| crystal | space group | system | functional | remark | atomic volume [Å3/atom] | measured |
|---|---|---|---|---|---|---|
| TiIrAl | P-62m | - | MS-PBEl | - | 15 | - |
| CoMo | P4/mmm | -2% biaxial strain in the (001) plane | DFT-HSE06 | - | 12 | - |
| ordered Cd0.5Hg0.5Se | Cm | -0.75% biaxial strain in the (001) plane | DFT-PBEsol | - | 28 | - |
| ordered Ge0.5Sn0.5PbC | P3m1 | - | DFT-PBEsol | - | 21 | - |
| ordered AgI0.25Cl0.75 | Pm-3m | - | GFN1-xTB (tight binding) | - | 24 | - |
| ordered Ga0.75In0.25As0.5Sb0.5 | Pmm2 | - | DFT (LDA) | - | 26 | - |
| AlSr | P63/mmc | - | DFT-r2SCAN | - | 37 | - |
| La2ScAg | P4mm | - | N12 | - | 28 | - |
| ordered K0.2Na0.8Cl | R-3m | - | DFT-PBEsol | - | 24 | - |
| ordered AgGaS0.5Te1.5 | C2 | at 1.5 GPa | PET-MAD-S 1.6 (machine-learned potential) | - | 27 | - |
| HfRu2Ti | P4/mmm | - | PET-OMat-S (machine-learned potential) | - | 16 | - |
| As4IrNiRu2Sr2 | C222 | - | HISS | - | 19 | - |
| CdF6Pb | R-3 | - | DFT-r2SCAN | - | 12 | - |
| Mg2AuAg | Fm-3m | - | r2SCAN-L | - | 18 | - |
| InNV2 | R-3m | - | DFT-HSE06 | - | 13 | - |
| As3Ga7NP3 | R3m | - | GFN1-xTB (tight binding) | - | 22 | - |
| LaMgNi2P2 | P-3m1 | - | DFT-HSE06 | - | 16 | - |
| FeIr3 | Fmmm | - | DFT-r2SCAN | doubtful | 14 | - |
| CrN | I4/mmm | - | vdW-DF-cx | - | 9 | CrN (Fm-3m): volume 8.92 Å³/atom (diffraction) |
| NbTaZr | I4mm | - | DFT-HSE06 | - | 20 | - |
| InGaAl2Sb4 | P-42m | - | MS0 | - | 31 | - |
| AlCa3O | Pm-3m | +0.5% uniaxial strain along [110] | DFT-HSE06 | doubtful: the k-mesh, or the interpolation on it, may be too coarse | 23 | - |
| LiRu3Si2 | P4/mmm | - | DFT-PBEsol | - | 12 | - |
| ordered Hg0.5Zn0.5PbAs2 | I-4 | - | DFT-PBEsol | - | 28 | - |
| Al4As5Sc | I-4 | - | B1WC | - | 24 | - |
| Hf2RhPt3 | P4mm | - | HISS | - | 17 | - |
| ordered Cd0.5Mg0.5S0.25Te0.5Se0.25 | Amm2 | - | DFT-PBEsol | - | 29 | - |
| InPt2Sn | P4/mmm | - | DFT-PBEsol | - | 18 | - |
| MoNi2Pt | I4/mmm | - | DFT-PBEsol | - | 13 | - |
| HgPb3STe3 | Pm | - | DFT-r2SCAN | - | 38 | - |
| BrIPb | C2/m | - | rVV10 | - | 39 | - |
| CuPtW | P4/nmm | +1% biaxial strain in the (110) plane | DFT-PBEsol | - | 14 | - |